PbCl2F3I (space group Cmce, #64), pressure: 0.5 GPa / r2SCAN+D3(BJ) (remark: doubtful: this method may have relaxed the cell to another structure than the given one) / cell volume per atom 21.6 Å3/atom
C2ZnN2 (space group I-42d, #122) / HSE06+D3 / cell volume per atom 21.3 Å3/atom
Mg2Zn2Se3Te (space group C2, #5) / DFT-PBEsol / cell volume per atom 25.7 Å3/atom
C6F6 (space group P21/c) / r2SCAN+rVV10 / cell volume per atom 11.5 Å3/atom; vs experiment: C6F6 (I41/a): volume 12.62 Å³/atom (125 K, diffraction)
TaVIr10 (space group Imm2), +3.6% biaxial strain in the (001) plane / DFT-PBEsol / cell volume per atom 14.8 Å3/atom
Ag8In3Bi (space group R3m, #160) / SG4 / cell volume per atom 19.7 Å3/atom
VFeIr2 (space group Pmmm, #47) / DFT (r2SCAN) (remark: doubtful) / cell volume per atom 13.5 Å3/atom
wurtz-stannite MgCu2SiSe4, ε_[010] = -1%, uniaxial / DFT-PBEsol / cell volume per atom 21.6 Å3/atom; vs experiment: unstrained MgCu2SiSe4 (Pmn21): volume 21.98 Å³/atom (293 K, diffraction)